Cd_{Sc} in GaRuZrSc (P4mm, tetragonal) (site fraction 1/8) was studied in GGA-PBEsol, where its electronic density of states near the Fermi level (within about 0.4 eV) equals 0.404 states/eV per atom.

BiLa3Te2 (C2/m, monoclinic) was studied in PET-OMAD-S (machine-learned potential), where its average volume per atom equals 33.6 Å³/atom.

Zr_{Hf} in HfCa2O4 (Pbam, orthorhombic) (site fraction 1/4) was studied in r2SCAN+D3(BJ), where its substitution energy E_sub equals 0.22 eV.

Nb5Ba2O9 (P4/mmm, tetragonal) was studied in r²SCAN, where its a-axis lattice constant equals 4.178 Å and its lattice parameter c equals 12.25 Å. When it is measured, a = 4.171, c = 12.226 Å (diffraction).

A (101)-oriented surface of γ-ZrH (P4_2/mmc, tetragonal) (10.8 Å thin film) was studied in GGA-PBEsol, where its electronic density of states near the Fermi level (within about 0.2 eV) equals 0.750 states/eV per atom.

Within PET-OMAD-S (machine-learned potential), PdTi2Ge2 (P4/mbm, tetragonal) is found to have a K_0 of 138 GPa.

NiPt2Ti3 (P2_1/m, monoclinic) was studied in BEEF-vdW (remark: doubtful: it includes the strain energy of another functional's geometry), where its heat of formation equals -0.68 eV per atom.

A (010)-oriented surface of VAgCs2S4 (Fddd, orthorhombic) (17.4 Å thin film) was studied in HSE, where its electron affinity χ equals 3.10 eV.

Within PET-MAD-S 1.6+D3(BJ) (machine-learned potential), Ga substituting for Sb (3-fold site) in Sb2AsS2 (C2/m) (1 in 12) is found to have a substitution energy E_sub of 0.02 eV.

Within r2SCAN+rVV10, a free-standing 2D crystal of Mo2SeTe3 (P2/m, monoclinic) (4 layers thick) is found to have an electron affinity χ of 4.22 eV.

Within r2SCAN+SOC, a (110)-oriented surface of CuTa5 (C2/m, monoclinic) (9.6 Å thin film) (remark: doubtful: it includes the strain energy of another functional's geometry) is found to have a specific surface energy of 2.86 J m-2.

Within r2SCAN+D3(BJ), HgTeSe2 (C2/m, monoclinic) is found to have an average volume per atom of 27.5 Å³/atom.